DFT results

| formula | symmetry | experiment | method | remark | result |
|---|---|---|---|---|---|
| SrZrSiO₅ | C2/c | - | HSE06 | - | calculated direct band gap 6.14 eV; calculated energy gap including spin-orbit interaction 6.10 eV |
| BaSrS2 | P4/mmm | - | HSE06 | - | calculated direct band gap 3.22 eV; calculated energy gap including spin-orbit interaction 3.16 eV |
| RbK₂OI | P4/mmm | - | HSE06 | - | calculated direct band gap 2.02 eV; calculated energy gap including spin-orbit interaction 2.02 eV; calculated lowest direct bandgap including spin-orbit interaction 2.02 eV |
| NaUSiO5 | C2/c | - | HSE06 | - | calculated direct band gap 3.97 eV |
| KZn₄Sb₃O₁₂ | R3 | - | GW (G0W0 from r2SCAN) | - | calculated direct band gap 4.49 eV; spectral weight of the quasiparticle peak at the VBM 0.77; quasiparticle renormalization factor Z at the CBM 0.83; calculated energy gap including spin-orbit interaction 4.28 eV; calculated lowest direct bandgap including spin-orbit interaction 4.49 eV |
| ordered RuBr₂.₅Cl₀.₅ | Amm2 | - | HSE06 | - | calculated direct band gap 1.21 eV; calculated energy gap including spin-orbit interaction 0.91 eV; calculated lowest direct bandgap including spin-orbit interaction 1.17 eV |
| NaAgCu₂F₈ | I-4 | - | r2SCAN+U | - | calculated direct band gap 1.09 eV |
| Na3EuF7 | Cm | - | HSE06 | - | calculated direct band gap 1.38 eV |
| CsCu₂Br₂Cl | Cmcm | - | r2SCAN+rVV10 | - | calculated direct band gap 1.95 eV |
| TlHg₂PuBr₈ | P-1 | - | HSE06 | - | calculated direct band gap 2.84 eV |
| BaU₂Te₅ | I4/mcm | - | HSE06 | - | calculated direct band gap 0.71 eV |
| RbPuO₃ | Pm-3m | - | HSE06 | - | calculated direct band gap 2.57 eV |
| Rb3Nd2AcS6 | C2/m | - | r2SCAN+rVV10 | 4f levels left out | calculated direct band gap 2.94 eV |
| MoTe₂ | P-6m2 | MoTe2 (2H): band gap = 1.0 eV (indirect); MoTe2 (P63/mmc): smallest direct gap = 1.06 eV (spectroscopic ellipsometry) | HSE06 | - | calculated direct band gap 1.43 eV; calculated energy gap including spin-orbit interaction 1.17 eV; calculated lowest direct bandgap including spin-orbit interaction 1.25 eV |
| MgBe₂TeO₆ | C2/c | - | r2SCAN | - | calculated direct band gap 3.61 eV; calculated energy gap including spin-orbit interaction 3.15 eV |
| Na₃ZnH₅ | I4/mcm | - | HSE06 | - | calculated direct band gap 5.03 eV; calculated energy gap including spin-orbit interaction 4.45 eV |
| Rb₂ZrSe₃ | Cmcm | - | HSE06 | - | calculated direct band gap 2.06 eV; calculated energy gap including spin-orbit interaction 2.04 eV |
| BaAgF₅ | P-1 | - | HSE06 | - | calculated direct band gap 2.98 eV; calculated energy gap including spin-orbit interaction 2.98 eV |
| CsHgAsSe3 | P21/c | - | HSE06 | - | calculated direct band gap 2.31 eV; calculated energy gap including spin-orbit interaction 2.25 eV; calculated lowest direct bandgap including spin-orbit interaction 2.27 eV |
| Ca₂FeTaO₆ | P2₁/m | - | HSE06 | - | calculated direct band gap 3.51 eV; calculated energy gap including spin-orbit interaction 3.43 eV |
| C₂H₈Cl₅Hg₂N | P2₁/c | - | r2SCAN+rVV10 | - | calculated direct band gap 2.97 eV; calculated energy gap including spin-orbit interaction 2.90 eV |
| GdI₂Br | C2/m | - | HSE06 | - | calculated direct band gap 3.70 eV; calculated energy gap including spin-orbit interaction 3.35 eV |
| C₆H₁₀Ba₂O₁₂S₂ | P2₁/m | - | r2SCAN+rVV10 | - | calculated direct band gap 3.97 eV |
| Rb₂MgSiS₄ | Fddd | - | HSE06 | - | calculated direct band gap 4.07 eV; calculated energy gap including spin-orbit interaction 4.07 eV |